Simulation summary

ScInAlN3 (space group P3m1), P3m1 order with 25% unlike pairs
functional: PET-OMAD-S (machine-learned potential)
shear modulus (VRH average): 123.3 GPa
VRH Young's modulus: 307.3 GPa
frequency of the highest optical mode at Γ in the computed cell: 678.1 cm⁻¹
energy per atom referenced to the P3̄m1-ordered phase with 33% unlike pairs: -3.073 meV atom⁻¹
ν_VRH: 0.246
polycrystalline longitudinal elastic wave velocity vl: 7.849 km/s

Lu4HfO4Se4 (space group C2/m)
functional: MACE-MPA-0 (machine-learned potential)
shear modulus (VRH average): 40.67 GPa
VRH Young's modulus: 104.0 GPa

SrBaH4 (space group P4/mmm)
functional: MACE-MPA-0 (machine-learned potential)
shear modulus (VRH average): 23.43 GPa
VRH Young's modulus: 56.42 GPa
elastic stiffness coefficient c11: 61.77 GPa
elastic stiffness coefficient c12: 14.61 GPa
elastic stiffness coefficient c13: 17.50 GPa
elastic stiffness coefficient c33: 63.51 GPa

Pt₃Fe (space group Pm3̄m), on the lattice of Ni3Fe
functional: EAM (force field)
shear modulus (VRH average): 63.08 GPa
VRH Young's modulus: 183.3 GPa
elastic stiffness coefficient c11: 669.9 GPa
elastic stiffness coefficient c12: 636.8 GPa
elastic stiffness coefficient c44: 140.5 GPa
ν_VRH: 0.453

cinnabar cadmium telluride, on the lattice of HgTe
functional: optB88-vdW
shear modulus (VRH average): 14.84 GPa
VRH Young's modulus: 38.12 GPa
elastic stiffness coefficient c11: 44.99 GPa
elastic stiffness coefficient c12: 16.04 GPa
elastic stiffness coefficient c13: 22.89 GPa
elastic stiffness coefficient c33: 55.40 GPa
observed: unstrained CdTe (F-43m): shear modulus = 14.2 GPa; unstrained CdTe (zincblende, F-43m): Young's modulus = 37 GPa

WSSe (space group P-3m1)
functional: optB88-vdW
shear modulus (VRH average): 35.52 GPa
VRH Young's modulus: 87.20 GPa
elastic stiffness coefficient c11: 207.0 GPa
elastic stiffness coefficient c12: 46.69 GPa
elastic stiffness coefficient c13: 11.37 GPa

ScInN2 (space group P4/mmm)
functional: DFT-LDA
shear modulus (VRH average): 126.7 GPa
VRH Young's modulus: 315.9 GPa
elastic stiffness coefficient c11: 403.2 GPa
elastic stiffness coefficient c12: 93.42 GPa
elastic stiffness coefficient c13: 135.7 GPa

InGaO3 (space group P63/mmc)
functional: DFT (PBE)
shear modulus (VRH average): 72.63 GPa
VRH Young's modulus: 190.4 GPa
elastic stiffness coefficient c11: 256.4 GPa
elastic stiffness coefficient c12: 133.9 GPa
elastic stiffness coefficient c13: 118.4 GPa

ordered Sn₀.₂Si₀.₈C (space group P3m1)
functional: PET-OMAD-S (machine-learned potential)
shear modulus (VRH average): 142.0 GPa
VRH Young's modulus: 341.6 GPa
elastic stiffness coefficient c11: 400.0 GPa
elastic stiffness coefficient c12: 100.4 GPa
elastic stiffness coefficient c13: 64.46 GPa
elastic stiffness coefficient c33: 467.9 GPa

Ti₃V₂Ge₃ (space group P6₃/mcm)
functional: MACE-MPA-0 (machine-learned potential)
shear modulus (VRH average): 72.47 GPa
VRH Young's modulus: 188.9 GPa
elastic stiffness coefficient c11: 282.2 GPa
elastic stiffness coefficient c12: 154.8 GPa
elastic stiffness coefficient c13: 63.36 GPa
elastic stiffness coefficient c33: 319.3 GPa

TaNb₂P₃ (space group Cm)
functional: PET-OMat-S+D3(BJ) (machine-learned potential)
shear modulus (VRH average): 119.2 GPa
VRH Young's modulus: 299.5 GPa
ν_VRH: 0.256
polycrystalline longitudinal elastic wave velocity vl: 6.667 km/s
polycrystalline shear wave velocity: 3.820 km/s
ΘD (elastic): 506.0 K

α-cristobalite germania
functional: MACE-MPA-0 (machine-learned potential)
shear modulus (VRH average): 24.54 GPa
VRH Young's modulus: 50.42 GPa
elastic stiffness coefficient c11: 48.53 GPa
elastic stiffness coefficient c12: 1.88 GPa
elastic stiffness coefficient c13: 6.25 GPa
elastic stiffness coefficient c33: 35.08 GPa
observed: GeO2 (amorphous, glass): Young's modulus = 43.3 GPa; GeO2 (amorphous, vitreous): shear modulus = 18.1 GPa (298 K)

Fe₆AlPN₂ (space group I4̄2m)
functional: PET-OMat-S (machine-learned potential)
shear modulus (VRH average): 75.77 GPa
VRH Young's modulus: 196.7 GPa
elastic stiffness coefficient c11: 274.9 GPa
elastic stiffness coefficient c12: 114.2 GPa
elastic stiffness coefficient c13: 95.62 GPa
elastic stiffness coefficient c33: 302.1 GPa

TiHf₂VO₈ (space group Pmmm)
functional: PET-OMat-S (machine-learned potential)
shear modulus (VRH average): 103.4 GPa
VRH Young's modulus: 267.5 GPa
ν_VRH: 0.293
polycrystalline longitudinal elastic wave velocity vl: 7.130 km/s
polycrystalline shear wave velocity: 3.857 km/s
ΘD (elastic): 565.8 K

ordered Cs₀.₅Rb₀.₅I₄ (space group Pc)
functional: PET-MAD-S 1.6 (machine-learned potential)
shear modulus (VRH average): 3.59 GPa
VRH Young's modulus: 9.23 GPa
ν_VRH: 0.284
polycrystalline longitudinal elastic wave velocity vl: 1.657 km/s
polycrystalline shear wave velocity: 0.910 km/s
ΘD (elastic): 83.57 K

HfRuTiN₃ (space group P3m1)
functional: MACE-MPA-0 (machine-learned potential)
shear modulus (VRH average): 58.66 GPa
VRH Young's modulus: 156.5 GPa
elastic stiffness coefficient c11: 311.6 GPa
elastic stiffness coefficient c12: 188.5 GPa
elastic stiffness coefficient c13: 85.11 GPa
elastic stiffness coefficient c33: 179.9 GPa

Zn₂NCl (space group P3m1)
functional: PET-OMat-S (machine-learned potential)
shear modulus (VRH average): 15.62 GPa
VRH Young's modulus: 41.63 GPa
elastic stiffness coefficient c11: 123.3 GPa
elastic stiffness coefficient c12: 54.22 GPa
elastic stiffness coefficient c13: 8.70 GPa
elastic stiffness coefficient c33: 46.32 GPa

silicon (Si)
functional: r2SCAN meta-GGA
shear modulus (VRH average): 68.32 GPa
VRH Young's modulus: 165.8 GPa
elastic stiffness coefficient c11: 167.0 GPa
elastic stiffness coefficient c12: 61.13 GPa
elastic stiffness coefficient c44: 81.03 GPa
observed: shear modulus = 66.2 GPa, Young's modulus = 160 GPa (300 K, nominal value), C11 = 167.4 GPa (diamond structure, elastic wave velocity), C12 = 65.23 GPa (diamond cubic, single crystal), C44 = 80.36 GPa

LaEuO₃ (space group P3m1)
functional: MACE-MPA-0 (machine-learned potential)
shear modulus (VRH average): 36.05 GPa
VRH Young's modulus: 96.72 GPa
elastic stiffness coefficient c11: 168.4 GPa
elastic stiffness coefficient c12: 95.92 GPa
elastic stiffness coefficient c13: 71.92 GPa
elastic stiffness coefficient c33: 121.7 GPa

VSnS₄ (space group Cmmm)
functional: PET-OMat-S (machine-learned potential)
shear modulus (VRH average): 33.33 GPa
VRH Young's modulus: 87.45 GPa
ν_VRH: 0.312
polycrystalline longitudinal elastic wave velocity vl: 5.574 km/s
polycrystalline shear wave velocity: 2.915 km/s
ΘD (elastic): 351.8 K

chalcopyrite magnesium silicon arsenide
functional: PW91
shear modulus (VRH average): 28.41 GPa
VRH Young's modulus: 73.45 GPa
elastic stiffness coefficient c11: 94.49 GPa
elastic stiffness coefficient c12: 42.61 GPa
elastic stiffness coefficient c13: 48.24 GPa

MgMnTe₂ (space group P4̄m2)
functional: PET-OMat-S (machine-learned potential)
shear modulus (VRH average): 11.27 GPa
VRH Young's modulus: 30.69 GPa
ν_VRH: 0.361
polycrystalline longitudinal elastic wave velocity vl: 3.524 km/s
polycrystalline shear wave velocity: 1.642 km/s
ΘD (elastic): 171.3 K

titanium orthosilicate (TiSiO₄) (space group Cmmm)
functional: MACE-MPA-0 (machine-learned potential)
shear modulus (VRH average): 153.7 GPa
VRH Young's modulus: 382.3 GPa
ν_VRH: 0.244
polycrystalline longitudinal elastic wave velocity vl: 10.41 km/s
polycrystalline shear wave velocity: 6.061 km/s
ΘD (elastic): 953.4 K

antifluorite Mg2Sn (space group Fm-3m)
functional: r2SCAN meta-GGA
shear modulus (VRH average): 35.30 GPa
VRH Young's modulus: 84.49 GPa
elastic stiffness coefficient c11: 86.93 GPa
elastic stiffness coefficient c12: 26.21 GPa
elastic stiffness coefficient c44: 39.04 GPa
ν_VRH: 0.197
observed: shear modulus = 34.2 GPa (single crystal, isotropic average of measured single-crystal elastic constants), C11 = 82.4 GPa, C12 = 20.8 GPa (300 K), C44 = 36.6 GPa (sound velocities)